Calculated properties

| crystal | symmetry | system | lab value | functional | remark | result |
|---|---|---|---|---|---|---|
| Ga3NiPt4La2 | P-4m2, #115 | neutral antisite Ni on the Pt sublattice (site 3 of 3), periodic cell with 30 atoms | - | optPBE-vdW | - | DOS near E_F (about ±0.4 eV) 0.639 states/eV per atom |
| SrCaCr2O8 | I-4m2 | neutral Cr vacancy (site 2 of 2), 36-atom cell | - | r2SCAN+rVV10 | - | computed widest band gap in the vicinity of the Fermi level 1.927 eV; computed E_gap (HOMO-LUMO) 1.927 eV |
| Mo3VGe5Si3 | Pm, #6 | neutral antisite vanadium on the Mo sublattice (site 1 of 3), periodic cell with 24 atoms | - | hybrid DFT (HSE06) | - | DOS near E_F (about ±0.4 eV) 0.258 states/eV per atom |
| LiRhSe2 | P-3m1 | (10-10) surface, 9.8 Å film | - | hybrid DFT (HSE06) | - | computed E_g 0.53 eV |
| NiAsS | Pca21 | - | NiAsS (P213): volume = 15.34 Å³/atom (diffraction) | DFT (r2SCAN) | - | V/N 15.2 Å3/atom |
| AlCuV | - | (001) thin film, around 8 angstroms thick, outermost copper swapped out for silver | - | DFT (PBEsol) | - | WF 4.61 eV |
| elemental rubidium (Rb) | I4/mmm, #139 | (001)-oriented surface, 16.0 Å slab | - | DFT (PBEsol) | doubtful | DOS near E_F (about ±0.2 eV) 1.050 states/eV per atom |
| anti-PbCl2-type dirubidium telluride | - | (010)-oriented surface, 8.2 Å slab | bulk Rb2Te (phase not stated): band gap = 3.3 eV | optB88-vdW | - | computed E_g 1.16 eV |